Simulation summary

Calculations on strontium selenogallate (SrGa2Se4) (I422) with HSE06 yield a theoretical energy gap of 2.76 eV.

Calculations on CsAlS2 (P-43m) with HSE06 yield a theoretical energy gap of 4.30 eV.

With HSE06, we obtain for Na2Y2SnTe5 (R3m) a theoretical energy gap of 1.36 eV.

Calculations on Ca3SmMgCu (F-43m) with r2SCAN (remark: 4f levels left out) yield a theoretical energy gap of 0.00 eV.

With HSEsol, we obtain for cesium auride (CsAu) (Cmcm) a theoretical energy gap of 0.12 eV. Experiment gives CsAu (Pm-3m) an optical gap of 2.6 eV (optical absorption).

Calculations on SbAsS3 (P21/c) with HSE06 yield a theoretical energy gap of 2.44 eV. Experiment gives SbAsS3 (amorphous) an optical gap of 1.93 eV (film, 298 K, indirect allowed Tauc fit, as-prepared, optical transmission).

Calculations on TlPb2F5 (Cmcm) with HSE06 yield a theoretical energy gap of 4.70 eV.

Calculations on diphosphorus triselenide (P2Se3) (Cm) with vdW-DF3-opt2 yield a theoretical energy gap of 0.62 eV.

Calculations on LuPtI (R-3m) with r2SCAN+D3 yield a theoretical energy gap of 0.61 eV.

With HSE06, we obtain for sodium germanate (Na2GeO3) (C2/m) a theoretical energy gap of 5.07 eV.

Calculations on Cs2PbSnI6 (R3) with HSE06 yield a theoretical energy gap of 3.31 eV. When Cs2PbSnI6 (alloy, Pnma) is measured, the band gap is 1.35 eV (film, optical absorption onset).

With r2SCAN+U, we obtain for Rb2LiCeF6 (Fm-3m) a theoretical energy gap of 2.40 eV.

With HSE06, we obtain for Cs2KYF6 (Fm-3m) a theoretical energy gap of 8.91 eV.

With r2SCAN, we obtain for LiSbS2 (C2/c) a theoretical energy gap of 0.58 eV.

With r2SCAN, we obtain for strontium superoxide (Sr(O2)2) (I4/mcm) a theoretical energy gap of 0.70 eV.

Calculations on InAlSe3 (R3m) with DD-RSH-CAM with spin-orbit coupling yield a theoretical energy gap of 2.10 eV.